Relaxed structures from a DFT study of interstitial Li in PbZrO3 (Pbam)

They can include metastable forms and reference structures, such as a clean host or a free molecule. Learned potentials proposed many of the starting structures, and made any amorphous part.

A periodic cell (1 Li, 48 O, 16 Pb and 16 Zr atoms, charge +1), relaxed in HSE06:
81
Lattice="-5.9157 0 8.2202 5.9157 0 8.2202 0 11.8259 0" pbc="T T T"
O 0.14 2.874 1.834
O -0.166 9.01 1.796
Zr 1.415 4.486 2.082
Zr -1.404 7.382 2.053
O 0.014 5.941 2.208
O -0.01 11.823 2.412
Pb 1.103 1.462 4.098
O -1.328 1.802 4.102
O 1.616 4.098 4.118
Pb -1.843 4.447 4.076
Pb 1.841 7.386 4.135
O -1.617 7.73 4.098
O 1.328 10.027 4.114
Pb -1.106 10.367 4.123
O 0.01 0.006 5.802
O -2.953 5.91 5.793
O 2.963 5.91 5.814
O -0.01 5.894 6.009
O 2.96 11.823 6.023
Zr -1.537 1.487 6.144
Zr -1.415 7.343 6.135
Zr -4.382 10.341 6.145
Zr 4.344 1.462 6.154
Zr 1.402 4.447 6.163
Zr 1.57 10.366 6.155
O -2.957 11.824 6.2
O -3.147 8.722 6.345
O 0.164 2.821 6.42
O -2.783 3.095 6.357
O 3.11 3.072 6.389
O 2.796 8.748 6.385
O -0.147 8.96 6.377
Li -2.961 0 8.224
O -1.299 1.183 8.217
O 4.708 1.224 8.218
Pb 1.142 1.542 8.216
Pb -4.871 1.796 8.216
Pb -1.81 4.324 8.218
Pb 4.1 4.367 8.218
O -4.169 4.68 8.217
O 1.761 4.742 8.217
O 4.154 7.089 8.218
O -1.75 7.156 8.218
Pb -4.108 7.502 8.222
Pb 1.813 7.46 8.222
Pb -1.045 10.037 8.22
Pb 4.772 10.289 8.223
O -4.615 10.639 8.217
O 1.205 10.604 8.217
O 0.164 2.82 10.013
O 3.114 3.077 10.049
O 2.804 8.756 10.047
O -2.779 3.099 10.078
O -3.14 8.728 10.086
O -0.141 8.955 10.055
O -2.959 0.001 10.228
Zr -1.535 1.487 10.292
Zr 4.344 1.462 10.281
Zr 1.401 4.448 10.272
Zr -1.416 7.344 10.303
Zr -4.382 10.342 10.293
Zr 1.57 10.367 10.282
O 2.957 0.002 10.414
O -0.018 5.887 10.425
O 0.009 0.006 10.634
O -2.958 5.914 10.643
O 2.957 5.915 10.618
Pb 1.105 1.459 12.341
O -1.331 1.801 12.334
O 1.615 4.099 12.317
Pb 1.841 7.388 12.312
O -1.616 7.73 12.338
O 1.327 10.026 12.322
Pb -1.105 10.366 12.32
Pb -1.841 4.447 12.353
O -0.006 0 14.021
O 0.02 5.946 14.227
Zr 1.415 4.486 14.353
Zr -1.403 7.382 14.384
O 0.138 2.877 14.601
O -0.173 9.015 14.637

A periodic cell (1 Li, 48 O, 16 Pb and 16 Zr atoms, net moment 1 μB), relaxed in HSE06:
81
Lattice="-5.9157 0 8.2202 5.9157 0 8.2202 0 11.8259 0" pbc="T T T"
O 0.113 2.877 1.876
Zr -1.399 7.386 2.019
Zr 1.399 4.485 2.099
O -0.252 9.101 2.062
O 0.022 5.956 2.196
O 0.057 0.05 2.392
Pb 1.1 1.386 4.016
O -1.342 1.762 4.099
O 1.627 4.107 4.127
Pb -1.856 4.454 4.088
O -1.702 7.727 4.102
O 1.613 10.132 4.097
Pb -1.275 10.166 4.089
Pb 1.795 7.467 4.31
O 3.018 5.863 5.834
O 0.132 0.119 5.88
O -2.879 5.833 5.854
O 0.058 5.982 5.972
O -0.223 9.078 6.044
Zr -1.528 1.459 6.136
Zr 1.526 10.386 6.144
Zr 4.353 1.454 6.154
Zr 1.391 4.454 6.16
Zr -1.459 7.339 6.158
Zr -4.398 10.331 6.155
O 3.075 11.713 6.199
O -2.913 11.785 6.247
O 2.7 8.647 6.29
O -2.818 3.043 6.352
O 3.052 3.01 6.449
O 0.084 2.923 6.49
O -3.143 8.708 6.456
Li -2.932 0 8.219
O -1.332 1.235 8.219
O 4.751 1.187 8.219
Pb 1.107 1.593 8.203
Pb -4.819 1.873 8.213
Pb -1.859 4.245 8.214
Pb 4.065 4.348 8.208
O -4.288 4.478 8.219
O 1.744 4.771 8.218
O 4.163 7.178 8.219
Pb -4.209 7.434 8.216
Pb 1.719 7.486 8.218
O -1.105 7.574 8.218
Pb -1.113 9.891 8.217
O 1.2 10.302 8.218
Pb 4.726 10.464 8.214
O -4.689 10.66 8.218
O 0.093 2.911 9.952
O 3.072 3.03 10.003
O -3.138 8.715 9.978
O -2.805 3.054 10.093
O 2.709 8.658 10.147
O 3.059 11.727 10.243
O -2.921 11.792 10.19
Zr -1.526 1.457 10.297
Zr 4.352 1.453 10.28
Zr 1.387 4.452 10.271
Zr -1.461 7.343 10.279
Zr -4.4 10.329 10.282
Zr 1.525 10.382 10.292
O -0.217 9.071 10.392
O 0.041 5.966 10.464
O 0.118 0.106 10.573
O -2.89 5.841 10.579
O 3.002 5.878 10.611
Pb 1.796 7.467 12.135
O -1.345 1.765 12.338
O 1.625 4.108 12.308
Pb -1.853 4.452 12.313
O -1.701 7.724 12.338
O 1.613 10.133 12.341
Pb -1.271 10.172 12.347
Pb 1.101 1.379 12.403
O 0.065 0.057 14.044
O 0.044 5.973 14.246
Zr 1.403 4.484 14.332
Zr -1.396 7.382 14.415
O -0.259 9.108 14.38
O 0.097 2.892 14.57

A periodic cell (1 Li, 48 O, 16 Pb and 16 Zr atoms, charge -1), relaxed in HSE06 with forces of up to 0.14 eV/Å left:
81
Lattice="-5.9157 0 8.2202 5.9157 0 8.2202 0 11.8259 0" pbc="T T T"
O -0.157 8.968 1.786
O 0.199 2.786 1.956
O -0.093 5.862 1.993
Zr 1.424 4.491 2.102
Zr -1.412 7.381 2.066
O -0.021 11.816 2.402
Pb 1.119 1.542 4.017
Pb -1.651 4.209 4.11
O 1.216 4.258 4.149
O -1.662 7.7 4.092
O 1.371 10.047 4.083
O -1.238 1.823 4.16
Pb 1.842 7.337 4.172
Pb -1.091 10.399 4.156
O 0.003 11.817 5.774
O -2.8 3.161 5.931
O 2.869 5.985 5.861
O -3.12 6.052 5.878
O 2.943 0.049 6.022
O -2.967 0.052 6.113
Zr -1.445 7.403 6.135
Zr 1.553 10.414 6.126
Zr 4.379 1.48 6.179
O 3.157 3.163 6.171
Zr 1.433 4.471 6.163
O -0.169 9.014 6.242
Zr -4.368 10.393 6.175
Zr -1.512 1.448 6.277
O -0.04 5.936 6.26
O -3.1 8.815 6.448
O 2.83 8.799 6.393
O 0.169 2.82 6.517
O -0.869 0.756 8.225
O 4.559 1.339 8.225
Pb 1.27 1.555 8.221
Pb -4.623 1.741 8.222
Pb -1.904 3.827 8.216
O -4.265 4.279 8.222
Pb 4.196 4.571 8.164
O 1.75 4.711 8.225
Li -0.234 5.864 8.225
O 4.078 7.078 8.228
O -1.629 7.261 8.224
Pb -4.069 7.525 8.196
Pb 1.826 7.726 8.215
Pb -1.17 10.21 8.221
Pb 4.793 10.294 8.218
O 1.261 10.462 8.226
O -4.727 10.639 8.226
O 0.16 2.825 9.933
O -3.12 8.788 10.018
O 2.798 8.772 10.079
Zr -1.509 1.45 10.165
O -0.026 5.946 10.189
O -0.187 9.028 10.217
O -2.939 0.022 10.344
Zr 4.379 1.482 10.265
O 3.13 3.133 10.322
Zr 1.445 4.469 10.281
Zr -1.447 7.399 10.306
Zr -4.364 10.384 10.266
Zr 1.557 10.416 10.318
O 2.971 0.021 10.43
O -2.802 3.142 10.499
O -3.086 6.021 10.605
O 2.881 5.968 10.615
O 0.014 11.824 10.68
Pb 1.837 7.36 12.237
O -1.24 1.825 12.292
Pb -1.656 4.218 12.306
O 1.181 4.26 12.302
Pb -1.1 10.406 12.254
Pb 1.123 1.565 12.435
O -1.653 7.697 12.359
O 1.371 10.047 12.365
O -0.042 11.798 14.063
Zr 1.428 4.5 14.337
Zr -1.416 7.391 14.378
O 0.219 2.766 14.508
O -0.141 5.821 14.49
O -0.124 8.938 14.689

A periodic cell (1 Li, 48 O, 16 Pb and 16 Zr atoms, net moment 1 μB), relaxed in HSE06:
81
Lattice="-5.9157 0 8.2202 5.9157 0 8.2202 0 11.8259 0" pbc="T T T"
O -0.173 8.995 1.79
Zr 1.433 4.478 2.028
Zr -1.406 7.383 2.046
O 0.159 2.804 2.192
O 0.017 5.919 2.163
O -0.051 11.783 2.418
Pb 1.12 1.578 4.035
Pb -1.83 4.427 4
O -1.51 1.704 4.14
O 1.678 4.125 4.11
Pb 1.854 7.397 4.107
O -1.594 7.71 4.086
O 1.306 10.02 4.13
Pb -1.117 10.408 4.157
O -2.925 5.894 5.75
O 2.978 5.898 5.834
O -0.03 11.802 5.835
O 0.009 5.902 6.031
Zr -1.411 7.344 6.128
Zr -4.392 10.331 6.138
O 2.95 11.818 6.113
Zr -1.548 1.474 6.158
Zr 4.349 1.454 6.154
Zr 1.405 4.443 6.16
Zr 1.555 10.37 6.16
O -2.98 11.806 6.218
O 0.159 2.806 6.345
O -3.162 8.694 6.26
O 3.124 3.086 6.365
O 2.788 8.745 6.4
O -0.156 8.958 6.389
O -2.815 3.082 6.474
Li -3.075 0.01 8.222
O -1.261 1.147 8.223
O 4.705 1.409 8.225
Pb 1.134 1.498 8.213
Pb -4.833 1.986 8.221
Pb 4.114 4.322 8.212
Pb -1.757 4.376 8.221
O 1.744 4.691 8.218
O -3.995 5.025 8.214
O 4.149 7.08 8.219
O -1.752 7.206 8.217
Pb -4.14 7.496 8.222
Pb 1.808 7.463 8.22
Pb -1.08 10.05 8.22
Pb 4.803 10.287 8.223
O -4.588 10.532 8.222
O 1.172 10.613 8.219
O -2.797 3.094 9.992
O 2.795 8.752 10.037
O -0.148 8.948 10.045
O 0.171 2.798 10.084
O 3.139 3.106 10.08
O -3.154 8.705 10.178
O -2.993 11.822 10.23
O 2.934 0.001 10.323
Zr -1.539 1.466 10.284
Zr 4.344 1.451 10.296
Zr 1.4 4.444 10.274
Zr -1.416 7.348 10.308
Zr -4.395 10.332 10.309
Zr 1.552 10.37 10.281
O -0.01 5.888 10.402
O 2.968 5.905 10.606
O -0.035 11.794 10.609
O -2.941 5.9 10.677
O -1.466 1.72 12.31
O 1.67 4.12 12.325
Pb 1.856 7.407 12.339
O 1.308 10.021 12.313
Pb -1.115 10.396 12.307
Pb 1.111 1.575 12.41
Pb -1.844 4.427 12.387
O -1.594 7.705 12.352
O -0.042 11.787 14.028
O 0.171 2.818 14.308
O 0.04 5.94 14.277
Zr 1.449 4.494 14.392
Zr -1.406 7.377 14.392
O -0.185 9.006 14.642

A periodic cell (1 Li, 48 O, 16 Pb and 16 Zr atoms, charge +1), relaxed in DD-RSH-CAM with forces of up to 0.12 eV/Å left:
81
Lattice="-5.9157 0 8.2202 5.9157 0 8.2202 0 11.8259 0" pbc="T T T"
O -0.18 9.013 1.837
O 0.17 2.858 1.89
Zr 1.407 4.507 2.083
Zr -1.402 7.354 2.055
O 0.009 5.934 2.168
O -0.01 11.823 2.377
Pb 1.071 1.529 4.087
O -1.314 1.779 4.101
O 1.637 4.129 4.117
Pb -1.882 4.373 4.075
Pb 1.879 7.46 4.136
O -1.638 7.699 4.099
O 1.314 10.049 4.114
Pb -1.072 10.3 4.135
O 0.01 0.007 5.837
O -2.956 5.913 5.86
O 2.961 5.91 5.868
O -0.006 5.898 6.049
Zr -1.535 1.463 6.138
Zr -1.408 7.321 6.134
Zr -4.384 10.368 6.138
O 2.96 11.825 6.061
O -2.957 -0.001 6.241
Zr 4.349 1.437 6.157
Zr 1.4 4.474 6.161
Zr 1.565 10.393 6.157
O -2.758 3.096 6.303
O 3.136 3.077 6.341
O -3.167 8.726 6.294
O 2.773 8.745 6.336
O -0.175 8.974 6.323
O 0.18 2.816 6.377
Li -2.96 0.001 8.221
O -1.322 1.284 8.218
O 4.7 1.353 8.218
Pb 1.109 1.625 8.217
Pb -4.867 1.858 8.217
Pb -1.854 4.23 8.218
Pb 4.061 4.281 8.219
O -4.196 4.517 8.218
O 1.748 4.6 8.217
O 4.167 7.23 8.218
O -1.722 7.317 8.218
Pb 1.854 7.548 8.222
Pb -4.065 7.597 8.221
Pb -1.051 9.973 8.219
Pb 4.803 10.204 8.222
O -4.593 10.542 8.217
O 1.214 10.474 8.217
O 0.18 2.815 10.057
O -2.754 3.099 10.134
O 3.139 3.081 10.098
O -3.163 8.73 10.136
O 2.778 8.751 10.094
O -0.171 8.971 10.109
O -2.959 0.001 10.19
Zr 4.349 1.435 10.279
Zr -1.534 1.462 10.298
Zr 1.398 4.476 10.274
Zr -1.41 7.324 10.304
Zr -4.384 10.367 10.299
Zr 1.565 10.393 10.279
O 2.956 0.002 10.375
O -0.013 5.894 10.385
O 0.01 0.007 10.598
O -2.958 5.914 10.574
O 2.958 5.913 10.564
O -1.316 1.779 12.334
O 1.637 4.131 12.317
Pb 1.879 7.462 12.317
O -1.637 7.699 12.338
O 1.313 10.049 12.321
Pb -1.073 10.299 12.311
Pb 1.07 1.526 12.35
Pb -1.882 4.373 12.351
O -0.008 11.824 14.056
O 0.014 5.939 14.267
Zr 1.409 4.506 14.352
Zr -1.401 7.353 14.383
O 0.169 2.86 14.547
O -0.185 9.017 14.594

A periodic cell (1 Li, 48 O, 16 Pb and 16 Zr atoms, charge -1), relaxed in DD-RSH-CAM:
81
Lattice="-5.9157 0 8.2202 5.9157 0 8.2202 0 11.8259 0" pbc="T T T"
O -0.166 8.964 1.827
O 0.215 2.79 2.01
O -0.073 5.876 2.033
Zr 1.414 4.517 2.1
Zr -1.403 7.351 2.06
O -0.015 0.009 2.355
Pb 1.097 1.57 3.952
Pb -1.741 4.143 4.105
O -1.686 7.662 4.092
O 1.353 10.083 4.084
O -1.246 1.8 4.154
O 1.346 4.273 4.151
Pb 1.886 7.365 4.187
Pb -1.05 10.349 4.191
O -0.02 11.793 5.798
O -2.807 3.139 5.945
O -3.108 6.046 5.913
O 2.865 5.983 5.945
O -2.967 0.05 6.146
O 2.932 0.055 6.073
Zr -1.453 7.401 6.134
Zr 1.562 10.423 6.128
Zr 4.382 1.442 6.183
O 3.175 3.174 6.182
Zr 1.399 4.496 6.156
O -0.194 9.019 6.194
Zr -4.361 10.407 6.174
Zr -1.502 1.435 6.269
O -0.039 5.943 6.291
O 2.8 8.796 6.348
O -3.101 8.818 6.414
O 0.154 2.832 6.489
Pb 4.112 4.398 8.104
O -0.858 0.778 8.224
O 4.526 1.499 8.223
Pb 1.248 1.636 8.222
Pb -4.601 1.797 8.215
Pb -1.924 3.814 8.215
O -4.274 4.235 8.224
O 1.749 4.597 8.223
Li -0.261 5.899 8.225
O 4.116 7.224 8.231
O -1.625 7.292 8.226
Pb -4.034 7.581 8.203
Pb 1.869 7.74 8.219
Pb 4.841 10.186 8.223
Pb -1.123 10.256 8.222
O 1.243 10.396 8.227
O -4.706 10.511 8.228
O 0.154 2.828 9.966
O -3.114 8.794 10.062
O 2.779 8.783 10.124
Zr -1.501 1.436 10.171
O -0.028 5.941 10.155
O -2.952 0.031 10.313
Zr 4.377 1.464 10.255
O 3.145 3.146 10.327
Zr 1.428 4.489 10.283
Zr -1.448 7.388 10.307
O -0.201 9.021 10.273
Zr -4.356 10.396 10.271
Zr 1.57 10.431 10.317
O 2.951 0.044 10.376
O -2.801 3.129 10.485
O -3.081 6.02 10.569
O 2.86 5.99 10.551
O -0.016 11.795 10.652
Pb 1.876 7.389 12.213
Pb -1.054 10.347 12.215
O -1.252 1.804 12.3
Pb -1.751 4.158 12.305
O 1.3 4.274 12.3
O -1.679 7.649 12.363
O 1.354 10.093 12.366
Pb 1.1 1.611 12.482
O -0.025 0.001 14.12
Zr 1.42 4.529 14.338
Zr -1.408 7.365 14.389
O 0.221 2.784 14.462
O -0.12 5.838 14.467
O -0.142 8.945 14.643

A periodic cell (1 Li, 48 O, 16 Pb and 16 Zr atoms, net moment 1 μB), relaxed in DD-RSH-CAM with forces of up to 0.13 eV/Å left:
81
Lattice="-5.9157 0 8.2202 5.9157 0 8.2202 0 11.8259 0" pbc="T T T"
O -0.17 8.986 1.824
Zr 1.445 4.503 2.028
O 0.014 5.913 2.139
Zr -1.4 7.359 2.05
O 0.179 2.814 2.186
O -0.055 11.778 2.363
Pb 1.082 1.662 4.032
Pb -1.864 4.394 3.957
O -1.445 1.684 4.134
O 1.676 4.135 4.113
Pb 1.896 7.472 4.098
O -1.608 7.682 4.085
O 1.29 10.05 4.129
Pb -1.075 10.367 4.178
O -2.944 5.917 5.779
O 2.976 5.888 5.892
O -0.053 11.771 5.902
O 2.944 0 6.134
Zr 4.35 1.423 6.148
O -0.005 5.893 6.067
Zr -1.409 7.325 6.125
Zr -4.396 10.353 6.14
Zr -1.548 1.454 6.155
Zr 1.4 4.47 6.167
O -3.173 8.706 6.216
Zr 1.553 10.396 6.165
O 0.175 2.798 6.314
O 3.15 3.09 6.304
O -0.178 8.956 6.335
O -2.984 11.813 6.257
O -2.807 3.082 6.438
O 2.774 8.747 6.351
Li -3.064 0.002 8.221
O -1.275 1.254 8.223
O 4.672 1.533 8.223
Pb 1.092 1.599 8.219
Pb -4.864 1.975 8.216
Pb 4.094 4.213 8.215
Pb -1.788 4.3 8.222
O 1.713 4.518 8.22
O -3.982 5 8.217
O 4.162 7.24 8.219
O -1.746 7.305 8.218
Pb -4.101 7.51 8.22
Pb 1.849 7.564 8.219
Pb -1.061 9.992 8.22
Pb 4.826 10.174 8.221
O -4.576 10.474 8.22
O 1.198 10.46 8.219
O -2.795 3.091 10.027
O 0.181 2.796 10.124
O 3.162 3.103 10.144
O 2.779 8.749 10.085
O -0.173 8.949 10.099
O -3.171 8.706 10.22
O -2.991 11.819 10.187
O 2.934 0.005 10.303
Zr -1.543 1.444 10.288
Zr 4.35 1.416 10.297
Zr 1.394 4.471 10.27
Zr -1.413 7.329 10.313
Zr -4.399 10.351 10.304
Zr 1.55 10.395 10.277
O -0.018 5.884 10.374
O 2.972 5.89 10.548
O -0.054 11.77 10.542
O -2.95 5.914 10.658
O -1.425 1.696 12.313
O 1.674 4.134 12.325
O 1.292 10.051 12.312
Pb -1.073 10.36 12.289
Pb 1.078 1.659 12.412
Pb -1.878 4.395 12.424
Pb 1.898 7.479 12.352
O -1.612 7.681 12.354
O -0.05 11.782 14.076
O 0.191 2.819 14.293
O 0.029 5.926 14.301
Zr 1.458 4.515 14.398
Zr -1.4 7.352 14.389
O -0.18 8.995 14.604

A periodic cell (48 O, 16 Pb and 16 Zr atoms), relaxed in DD-RSH-CAM:
80
Lattice="-5.9157 0 8.2202 5.9157 0 8.2202 0 11.8259 0" pbc="T T T"
O -0.229 9.028 1.926
O 0.26 2.804 1.983
Zr 1.436 4.51 2.054
O 0.001 5.904 2.104
Zr -1.388 7.321 2.056
O 0.015 0.044 2.272
Pb 1.104 1.602 3.908
O -1.285 1.77 4.105
O 1.671 4.149 4.113
Pb -1.864 4.274 4.138
O -1.633 7.712 4.104
Pb -1.094 10.147 4.109
O 1.275 10.088 4.108
Pb 1.86 7.467 4.303
O -2.939 5.904 5.938
O 2.958 5.957 5.896
O 0.002 0.007 6.032
O 0.053 5.948 6.046
O -2.987 0.026 6.061
Zr -1.528 1.397 6.141
O 2.976 11.807 6.103
Zr 4.356 1.408 6.159
O -2.731 3.089 6.246
Zr 1.432 4.475 6.163
Zr -1.422 7.311 6.153
O 2.71 8.713 6.237
Zr -4.371 10.395 6.16
Zr 1.53 10.426 6.159
O 3.182 3.103 6.303
O -0.221 9.003 6.262
O 0.185 2.881 6.372
O -3.134 8.786 6.376
O -1.289 1.48 8.223
O 4.691 1.495 8.222
Pb -4.794 1.683 8.207
Pb 1.073 1.675 8.21
Pb -1.794 4.123 8.207
Pb 4.103 4.177 8.215
O -4.174 4.425 8.221
O 1.789 4.561 8.223
O -1.687 7.329 8.222
O 4.172 7.387 8.222
Pb -4.044 7.619 8.219
Pb 1.821 7.616 8.214
Pb -1.13 10.08 8.211
Pb 4.793 10.123 8.22
O 1.255 10.316 8.222
O -4.724 10.444 8.221
O 0.192 2.874 10.082
O -3.134 8.787 10.07
O -2.723 3.098 10.21
O 3.193 3.111 10.152
O 2.711 8.713 10.209
O -0.22 9.003 10.183
Zr -1.527 1.397 10.295
Zr 4.356 1.404 10.28
Zr 1.428 4.474 10.275
Zr -1.422 7.316 10.287
Zr -4.371 10.395 10.281
Zr 1.528 10.422 10.281
O 2.971 11.81 10.342
O -2.993 0.032 10.386
O 0 0.007 10.434
O 0.049 5.945 10.402
O -2.942 5.908 10.513
O 2.959 5.954 10.56
Pb 1.857 7.469 12.139
O -1.286 1.773 12.338
O 1.671 4.146 12.328
Pb -1.861 4.273 12.263
O -1.634 7.712 12.341
Pb -1.094 10.149 12.327
O 1.276 10.086 12.335
Pb 1.097 1.596 12.506
O 0.02 0.049 14.174
O 0.008 5.909 14.341
Zr 1.437 4.508 14.382
Zr -1.385 7.319 14.386
O 0.253 2.808 14.467
O -0.229 9.029 14.518

A periodic cell (1 Li, 48 O, 16 Pb and 16 Zr atoms, net moment 1 μB), relaxed in HSE06 with forces of up to 0.10 eV/Å left:
81
Lattice="-5.9157 0 8.2202 5.9157 0 8.2202 0 11.8259 0" pbc="T T T"
O 0.116 2.881 1.891
Zr -1.389 7.375 2.022
O -0.272 9.121 1.994
Zr 1.405 4.471 2.093
O 0.059 5.975 2.147
O 0.053 0.076 2.346
Pb 1.097 1.387 3.99
O -1.337 1.769 4.097
O 1.636 4.119 4.128
Pb -1.858 4.435 4.112
O -1.629 7.712 4.093
Pb -1.154 10.163 4.084
O 1.413 10.15 4.091
Pb 1.796 7.421 4.349
O 3.017 5.882 5.825
O 0.12 0.132 5.907
O -2.857 5.818 5.866
O 0.09 6 5.964
Zr -1.526 1.456 6.133
Zr -1.461 7.336 6.147
O -0.221 9.07 6.102
Zr 1.528 10.388 6.149
Zr 4.34 1.447 6.153
Zr 1.397 4.444 6.168
Zr -4.379 10.318 6.165
O 3.041 11.736 6.152
O -2.935 11.8 6.23
O -2.806 3.054 6.326
O 2.697 8.662 6.25
O 3.059 3.033 6.444
O -3.144 8.709 6.424
O 0.083 2.931 6.492
Li -2.913 0.01 8.219
O -1.353 1.233 8.219
O 4.723 1.24 8.219
Pb 1.078 1.56 8.206
Pb -4.855 1.831 8.214
Pb -1.862 4.247 8.212
Pb 4.074 4.333 8.212
O -4.269 4.46 8.219
O 1.757 4.802 8.218
O 4.123 7.203 8.218
Pb -4.224 7.399 8.217
O -1.158 7.541 8.218
Pb 1.72 7.463 8.214
Pb -1.115 9.871 8.216
O 1.207 10.34 8.218
Pb 4.761 10.395 8.215
O -4.672 10.662 8.218
O 0.088 2.924 9.949
O 3.07 3.043 10.001
O -3.143 8.713 10.016
O -2.797 3.062 10.12
O 2.699 8.664 10.186
O -2.94 11.805 10.208
Zr 4.339 1.446 10.282
Zr -1.524 1.456 10.301
Zr 1.395 4.441 10.264
Zr -1.462 7.338 10.287
O -0.216 9.065 10.339
Zr -4.38 10.319 10.271
Zr 1.527 10.386 10.285
O 3.034 11.742 10.29
O 0.113 0.125 10.543
O 0.083 5.993 10.476
O -2.864 5.824 10.573
O 3.011 5.888 10.618
Pb 1.789 7.425 12.083
O -1.337 1.77 12.341
O 1.637 4.119 12.307
Pb -1.856 4.429 12.3
O -1.631 7.711 12.345
O 1.417 10.153 12.346
Pb 1.098 1.376 12.434
Pb -1.153 10.165 12.35
O 0.056 0.079 14.091
Zr 1.407 4.469 14.339
O 0.07 5.983 14.291
Zr -1.387 7.372 14.413
O -0.272 9.122 14.443
O 0.106 2.89 14.554

A periodic cell (1 Li, 48 O, 16 Pb and 16 Zr atoms, net moment 1 μB), relaxed in HSE06 with forces of up to 0.12 eV/Å left:
81
Lattice="-5.9157 0 8.2202 5.9157 0 8.2202 0 11.8259 0" pbc="T T T"
O -0.112 8.941 1.782
O 0.25 2.745 1.929
O -0.102 5.813 2.023
Zr 1.431 4.472 2.074
Zr -1.392 7.363 2.062
O -0.047 11.788 2.391
Pb 1.155 1.554 3.912
O -1.259 1.819 4.102
O 1.348 4.223 4.124
Pb -1.692 4.252 4.098
O -1.62 7.678 4.102
O 1.331 10.021 4.086
Pb -1.099 10.369 4.09
Pb 1.852 7.289 4.187
O 2.894 5.971 5.827
O -3.094 6.036 5.884
O -0.077 11.742 5.858
O -3.015 0.07 5.97
O 2.916 0.055 6.028
O -2.741 3.159 6.053
Zr -1.428 7.369 6.141
Zr 1.559 10.392 6.112
Zr -1.494 1.426 6.154
Zr 4.354 1.467 6.19
O 3.221 3.2 6.155
Zr 1.441 4.419 6.159
O -0.042 5.873 6.249
Zr -4.349 10.37 6.161
O -0.139 8.958 6.349
O 2.864 8.802 6.35
O 0.184 2.799 6.46
O -3.044 8.835 6.486
O 4.713 1.266 8.219
Pb 1.253 1.516 8.216
Pb -4.681 1.568 8.216
O -1.852 1.661 8.215
Pb -1.847 3.978 8.214
O -4.159 4.386 8.218
Pb 4.145 4.556 8.211
O 1.732 4.747 8.218
Li -0.024 5.914 8.219
O -1.627 7.142 8.219
O 4.125 7.099 8.219
Pb -4.059 7.507 8.205
Pb 1.869 7.784 8.215
Pb -1.093 10.15 8.216
Pb 4.812 10.261 8.211
O 1.331 10.384 8.219
O -4.701 10.68 8.218
O 0.179 2.804 9.976
O -3.052 8.825 9.956
O 2.851 8.791 10.096
O -0.151 8.966 10.096
Zr 4.358 1.469 10.244
O -0.035 5.878 10.189
Zr -1.492 1.429 10.278
O 3.216 3.193 10.284
Zr 1.442 4.417 10.277
Zr -1.43 7.366 10.293
Zr -4.345 10.368 10.269
Zr 1.56 10.394 10.319
O 2.932 0.042 10.413
O -2.743 3.154 10.384
O -3 0.056 10.467
O -3.083 6.025 10.569
O 2.898 5.967 10.611
O -0.071 11.746 10.578
Pb 1.854 7.299 12.236
O -1.259 1.816 12.334
O 1.348 4.225 12.313
Pb -1.695 4.259 12.336
O -1.618 7.682 12.336
O 1.329 10.021 12.348
Pb -1.103 10.368 12.317
Pb 1.156 1.559 12.53
O -0.057 11.778 14.053
Zr 1.431 4.476 14.361
O -0.115 5.802 14.42
Zr -1.393 7.365 14.372
O 0.257 2.738 14.509
O -0.095 8.925 14.669

A periodic cell (1 Li, 48 O, 16 Pb and 16 Zr atoms, net moment 1 μB), relaxed in DD-RSH-CAM:
81
Lattice="-5.9157 0 8.2202 5.9157 0 8.2202 0 11.8259 0" pbc="T T T"
O 0.16 2.859 1.949
Zr -1.384 7.356 2.027
O -0.263 9.109 2.015
Zr 1.401 4.488 2.088
O 0.049 5.966 2.091
O 0.057 0.076 2.31
Pb 1.058 1.439 3.932
O -1.312 1.728 4.097
O 1.645 4.17 4.125
Pb -1.899 4.391 4.134
O -1.646 7.697 4.091
Pb -1.127 10.116 4.098
O 1.393 10.167 4.095
Pb 1.822 7.46 4.383
O -2.858 5.812 5.895
O 2.998 5.911 5.873
O 0.104 0.106 5.967
O 0.071 5.985 5.99
Zr -1.524 1.442 6.128
O -0.214 9.044 6.092
Zr 1.527 10.427 6.149
Zr 4.33 1.433 6.16
Zr 1.388 4.466 6.165
Zr -1.461 7.321 6.151
O 2.696 8.679 6.227
Zr -4.366 10.335 6.16
O 3.026 11.755 6.17
O -2.79 3.057 6.265
O -2.935 11.802 6.26
O 3.087 3.047 6.391
O -3.134 8.725 6.416
O 0.096 2.922 6.457
Li -2.916 0.02 8.219
O -1.377 1.322 8.219
O 4.706 1.375 8.22
Pb 1.05 1.647 8.206
Pb -4.879 1.847 8.214
Pb -1.884 4.198 8.21
Pb 4.029 4.26 8.213
O -4.257 4.373 8.219
O 1.748 4.663 8.219
O 4.142 7.34 8.219
Pb -4.22 7.459 8.216
O -1.209 7.555 8.218
Pb 1.765 7.587 8.212
Pb -1.097 9.851 8.213
O 1.231 10.218 8.218
Pb 4.817 10.279 8.211
O -4.664 10.614 8.218
O 0.099 2.917 9.985
O -3.134 8.728 10.025
O 3.098 3.057 10.056
O -2.782 3.064 10.184
O 2.696 8.678 10.21
O -2.938 11.805 10.177
Zr -1.522 1.44 10.305
Zr 4.328 1.429 10.276
Zr 1.384 4.461 10.266
Zr -1.461 7.325 10.283
O -0.212 9.041 10.347
Zr -4.369 10.336 10.276
Zr 1.526 10.422 10.286
O 3.019 11.758 10.272
O 0.065 5.98 10.449
O 0.1 0.102 10.487
O -2.861 5.816 10.542
O 2.995 5.912 10.575
Pb 1.817 7.461 12.053
O -1.312 1.728 12.341
O 1.646 4.169 12.31
Pb -1.895 4.384 12.268
O -1.646 7.694 12.347
Pb -1.125 10.117 12.338
O 1.397 10.169 12.343
Pb 1.058 1.423 12.487
O 0.058 0.075 14.128
Zr 1.403 4.483 14.343
O 0.058 5.969 14.348
Zr -1.381 7.35 14.408
O -0.262 9.108 14.423
O 0.151 2.864 14.497
